Simulation summary

crystal & space group & system & functional & remark & result & measured \\
\hline
PdPt2Rh & P4/mmm & - & LDA & - & electronic density of states near the Fermi level (within about 0.2 eV) 1.909 states/eV per atom; average electron speed at the Fermi level 2.909 10⁵ m/s & - \\
SnLaKF6 & P3 & - & GGA-PBEsol & without LO-TO splitting & top zone-centre optical mode 389 cm-1 & - \\
Sn3Cd7 & C2/m & - & PET-OMat-S (machine-learned potential) & - & enthalpy of formation 0.04 eV/atom & - \\
NbFr2SeCl5 & I4mm & uniaxially strained by -3% along [001] & r²SCAN & - & E_strain 1.084 meV per atom; σ (uniaxial, tension positive) -0.322 GPa & - \\
RbK4AuAs2 & R-3m & - & MS1 & - & enthalpy of formation -0.47 eV/atom & - \\
CdCu2SiS2Te2 & C2 & uniaxially strained by +2% along [001] & HSE06 & - & lowest optical-branch frequency at the BZ center (negative for an imaginary mode) 52.74 cm-1 & - \\
YScInN3 & I4mm & -0.8% biaxial strain in the (001) plane & DSH & - & calculated minimum direct energy gap 1.893 eV & - \\
BiSBr (bismuth sulfobromide) & P21/m & - & SCAN+rVV10 & - & average volume per atom 30.2 Å3/atom & BiSBr (Pnma): volume 26.00 Å³/atom (diffraction) \\
Sc2O3 & R-3 & - & PET-OMAD-S (machine-learned potential) & - & average volume per atom 12.2 Å3/atom & Sc2O3 (Ia-3): volume 11.96 Å³/atom (diffraction) \\
Ti2Ba3O7 & I4/mmm & - & GGA-PBEsol & without LO-TO splitting & top zone-centre optical mode 606 cm-1 & - \\
B2S3 (boron sulfide) & Cmc21 & - & GGA-PBEsol & without LO-TO splitting & top zone-centre optical mode 717 cm-1 & - \\
MgCd5S4Te2 & P3m1 & - & vdW-DF3-opt1 & - & enthalpy of formation -0.69 eV/atom & - \\
CaPb2TeO6 & C2/m & - & MS-PBEl & - & effective mass of electrons 0.42 m_e & - \\
NiGdAs & P63/mmc & cell parameters taken from LaNiAs & GGA-PBEsol & - & electronic density of states near the Fermi level (within about 0.2 eV) 0.470 states/eV per atom; spin polarization ratio near the Fermi energy 21.61 %; largest atomic spin magnetic moment 6.988 μ_B & - \\
IrRuHfSi2 & I-4m2 & - & HSE06 & - & calculated E_gap 0.00 eV & - \\
Au2Nb5Ta3 & Amm2 & under 8 GPa pressure & GGA-PBEsol & - & average volume per atom 16.7 Å3/atom & - \\
Al5InAs3Sb3 & P3m1 & (11-20) plane strained biaxially by -1.5%, remaining dimensions unchanged & HSE06 & without LO-TO splitting & top zone-centre optical mode 389 cm-1 & - \\
Zn2HgCa3Te6 & P3m1 & - & PET-OMat-S+D3(BJ) (machine-learned potential) & - & enthalpy of formation -0.75 eV/atom & - \\
Pt3Ta5 & Cmmm & - & WC & - & electronic density of states near the Fermi level (within about 0.2 eV) 0.766 states/eV per atom & - \\
CuAs3O8 & C2/m & - & HSE06 & doubtful: it relaxed to a cell whose proportions differ from the given one's by over 8% & effective mass of electrons 0.53 m_e & - \\
NaKSbH & P3m1 & - & r²SCAN+D3(BJ)-ATM & without LO-TO splitting & top zone-centre optical mode 1700 cm-1 & - \\
ZnNa2SiSe4 & I-42m & - & N12 & doubtful & effective mass of electrons 0.43 m_e & - \\
In2Se5S & P1 & [001] axis strained by +2%, remaining dimensions unchanged & r²SCAN+D3(BJ) & without LO-TO splitting & top zone-centre optical mode 295 cm-1 & - \\
MgZrO3 (magnesium zirconate) & R-3c & - & HSE06 & doubtful: two programs disagree under PBEsol & calculated E_gap 5.79 eV & - \\